Simulation summary

With r2SCAN, we obtain for Ti2WCu6 in P6/mmm, #191 (external pressure of 4.5 GPa) a volume of 13 Å³ per atom. Calculations on SnGe2SiSe8 in P-4, #81 with PBEsol yield a volume of 27 Å³ per atom. Calculations on ZnCdNbN3 in Cm, #8 with SevenNet-0+D3(BJ) (machine-learned potential) yield a volume of 14 Å³ per atom. With WC, we obtain for MnAu3 in Pm-3m, #221 (remark: not the ground state) a volume of 17 Å³ per atom. Calculations on Ti3NbC2N2 in R-3m, #166 with r2SCAN yield a volume of 10 Å³ per atom. With EAM (force field), we obtain for Fe2Co3Cu3 in P-4m2, #115 (uniaxial strain ε = -2% along [110]) a volume of 11 Å³ per atom. Calculations on HgPb2SnS4 in C2/m, #12 with PET-OMat-S (machine-learned potential) yield a volume of 25 Å³ per atom. Calculations on Cd2Hg2Te3S in P1, #1 (uniaxial strain ε = -3% along [001]) with Stillinger-Weber (force field) yield a volume of 31 Å³ per atom. Calculations on FrInCu2S2 in C2/m, #12 with PBEsol yield a volume of 29 Å³ per atom. With PBEsol, we obtain for CrB-type NbB in Cmcm, #63 (under biaxial strain of +0.75% in the (001) plane) a volume of 11 Å³ per atom. In the lab, unstrained NbB (Cmcm) shows a volume of 11.39 Å³/atom (diffraction). Calculations on Co2PtIr2Al3 in Pmm2 with PBEsol yield a volume of 13 Å³ per atom. Calculations on K2NiF4-type Ca2GeO4 with SCAN yield a volume of 12 Å³ per atom. In the lab, Ca2GeO4 (Pnma) shows a volume of 14.46 Å³/atom (295 K, diffraction). With r2SCAN+D3(BJ), we obtain for As2SSe2 in R-3m, #166 (external pressure of 4 GPa) a volume of 20 Å³ per atom. With PBEsol, we obtain for In2Ga2Bi2AsSb in C2 a volume of 31 Å³ per atom. With r2SCAN, we obtain for Cd4MgHgSe4Te2 in Pmm2 (at 6 GPa) a volume of 28 Å³ per atom. With HSE06, we obtain for ordered Si0.5Sn0.5 in P-3m1, #164 (uniaxial strain ε = -1% along [11-20]) a volume of 27 Å³ per atom.